Calculated properties

Crystal & Space group & Case & Functional & Remark & Result & experimental value \\
\hline
La6Ti3O2 & I4/mmm & - & LDA & doubtful: it includes the strain energy of another functional's geometry & formation energy per atom -0.67 eV per atom & - \\
Al$_{3}$CuFe$_{2}$ & P4/mmm & -0.75% [110] uniaxial strain & PBEsol & - & cell length a 2.888 angstrom; unit cell dimension c 8.508 angstrom; density 5.995 g/cc; mean nearest-neighbour (NN) spacing 2.444 angstrom; min. Al–1NN distance 2.407 angstrom; maximum first-shell bond length around aluminum 3.086 angstrom & - \\
Ag$_{2}$PbSe$_{2}$ & I4/mmm & - & LDA & - & power reflection coefficient at 589 nm 44.10 %; index of refraction at 589 nm 3.799; extinction coefficient κ (λ = 589 nm) 2.038; index of refraction at 193 nm 1.536; extinction coefficient κ (λ = 193 nm) 2.051 & - \\
Al$_{2}$Ga$_{3}$P$_{3}$As$_{2}$ & Imm2 & - & GFN1-xTB (tight binding) & - & incompressibility 64 GPa & - \\
iron orthoniobate & F222 & - & PBEsol & - & volume 12.1 Å³ per atom & FeNbO4 (P2/c): volume 10.82 Å³/atom (diffraction) \\
KZnSH & R-3m & - & HSE06 & - & electron effective mass 0.27 mₑ & - \\
Ni$_{2}$MgAs$_{2}$ & Fmmm & - & HSE12 & - & volume 15.1 Å³ per atom & - \\
Al$_{3}$In$_{3}$NP$_{5}$ & P3m1 & at p = 1.5 GPa & HISS & - & volume 20.6 Å³ per atom & - \\
Hf$_{6}$Te$_{3}$Se & Amm2 & - & HSE06+D3(BJ) & - & density of states N(E) averaged over approximately E$_{F}$ ± 0.4 eV 0.328 states/eV per atom; mixing energy relative to Hf$_{3}$Te$_{2}$ and Hf$_{3}$Se$_{2}$ in the I4/mmm structure 12.83 meV per atom & - \\
Ta$_{2}$AlLuO$_{8}$ & Cmmm & lattice parameters set to ScAlTa$_{2}$O$_{8}$ values & r2SCAN & - & theoretical minimum vertical band gap 2.956 eV & - \\
Cs$_{3}$BS$_{2}$O & Pm & - & HLE16 & - & electron effective mass 1.22 mₑ & - \\
Al$_{2}$InIr$_{3}$ & P4/mmm & lattice parameters set to Ni$_{3}$InAl$_{2}$ values & LDA (VWN) & - & density of states N(E) averaged over approximately E$_{F}$ ± 0.2 eV 0.240 states/eV per atom & - \\
Sn$_{4}$Si$_{3}$C & P3m1 & +2.25% equibiaxial strain in (0001), other strain components zero & GFN1-xTB (tight binding) & - & strain energy per atom 10.39 meV per atom; average in-plane normal stress (+ tensile, − compressive) 3.126 GPa & - \\
Mg$_{3}$CaP$_{2}$N$_{6}$ & P1 & - & LDA & - & hole effective mass (harmonic mean over directions) 1.267 mₑ & - \\
BiNa$_{3}$Se$_{4}$ & I$\bar{4}$2m & - & WC & - & electron effective mass 0.39 mₑ & - \\
Al$_{8}$NiNb$_{2}$ & P4/mmm & - & LDA & - & theoretical VBM–CBM gap 0.00 eV & - \\
Zn$_{2}$HgMgS$_{4}$ & R3m & biaxially strained by -2.4% in the (0001) plane & r2SCAN & - & strain energy per atom 9.504 meV per atom; average in-plane normal stress (+ tensile, − compressive) -2.976 GPa & - \\
Al$_{4}$GaP$_{5}$ & I$\bar{4}$m2 & lattice parameters set to GaAl$_{4}$As$_{5}$ values & r2SCAN & - & mean nearest-neighbour (NN) spacing 2.456 angstrom; average nearest-neighbor distance at the 4-coordinate P site 2.457 angstrom & - \\
MoHfGe$_{4}$ & C2/m & - & PBEsol & - & lowest zone-centre optic mode frequency (negative when imaginary) 127.3 1/cm & - \\
Mo$_{2}$Ti$_{3}$ & R$\bar{3}$m & +2% equibiaxial strain in (0001), other strain components zero & PBEsol & - & lowest zone-centre optic mode frequency (negative when imaginary) 148.0 1/cm & - \\
MoHfSi$_{2}$C$_{4}$ & P3m1 & biaxially strained by +2% in the (0001) plane & HSE06 & - & theoretical VBM–CBM gap 0.00 eV & - \\
calcite CaCO3 & R-3c & +1.5% biaxial strain in the (10-10) plane & LDA & - & volume 11.8 Å³ per atom & unstrained CaCO3 (R-3c): volume 12.26 Å³/atom (diffraction) \\
Ir$_{3}$Fe & P4/mmm & - & PBEsol+SOC & - & net spin moment 0.00 Bohr magnetons per atom & - \\
SnInCuTe$_{4}$ & I$\bar{4}$ & - & PBEsol & - & second-order elastic constant C$_{44}$ 20.86 GPa; VRH Poisson's ratio 0.253; longitudinal sound velocity v$_{l}$ (polycrystalline) 2.806 km/s; aggregate shear-wave velocity V$_{S}$ 1.615 km/s; elastic Debye temperature θ$_{D}$ 168.3 K & - \\